Computed values

crystal	symmetry	method	calculated band gap [eV]	experiment
cubic Y2Pt2O7	Fd-3m, cubic	HSE	3.15	-
tetragonal divanadium pentoxide (V2O5)	P4/n, tetragonal	HSE	2.40	V2O5 (Pmmn): band gap 2.06 eV (powder, diffuse reflectance)